DFT results

ZnPd5As (#123), cell parameters taken from MgPd5As | r²SCAN-L | density of states within about 0.2 eV of the Fermi level: 0.418 states/eV per atom
Ti2Ru3RhAl2 (#119) | PET-MAD-S 1.6 (machine-learned potential) | bulk modulus: 188 GPa
CaCdOTe (P63mc) | DFT-HSE06 | elastic constant C13: 33.28 GPa | elastic constant C33: 79.13 GPa | elastic constant C44: 22.67 GPa | Poisson's ratio (Hill average): 0.302 | longitudinal speed of sound in a polycrystal: 3.970 km/s | transverse speed of sound in a polycrystal: 2.114 km/s
ZnV2O6 (Amm2), at 2 GPa | MACE-MPA-0 (machine-learned potential) | volume: 15.4 Å³/atom; vs expt.: ZnV2O6 (C2) at ambient pressure: volume 11.07 Å³/atom (diffraction)
CdAg5 (#123) | mBEEF | volume: 17.9 Å³/atom
LaCuZnGa2 (#119) | optB88-vdW | density of states within about 0.2 eV of the Fermi level: 0.415 states/eV per atom
CaMg2AsSb (P3m1) | r²SCANh | calculated band gap: 1.79 eV
Mg2Si2PSbAs2 (#5), -3% (001) biaxial strain | DD-RSH-CAM | calculated band gap: 1.44 eV